First-principles data

| Formula | Symmetry | Functional | Average volume per atom [Å³ per atom] | observed |
|---|---|---|---|---|
| CuScB | Cmcm | PET-MAD-S 1.6 (machine-learned potential) | 12.7 | - |
| Sn4AuCu3Sr2 | P1 | SevenNet-0 (machine-learned potential) | 23.5 | - |
| vanadium monosulfide (VS) | Pnma | DFT-PBEsol | 13.0 | volume 14.11 Å³/atom (diffraction) |
| BiZnSrH | P3m1 | r²SCAN+D4 | 22.2 | - |
| CaCu2Al | P63/mmc | DFT-r2SCAN | 19.2 | - |
| CrZr2N3 | Immm | DFT-r2SCAN | 11.2 | - |
| Cu3Ni2Co | Pm | PET-OMat-S (machine-learned potential) | 11.2 | - |
| Ba3Zn2P4 | C2/m | PET-OMAD-S (machine-learned potential) | 25.0 | - |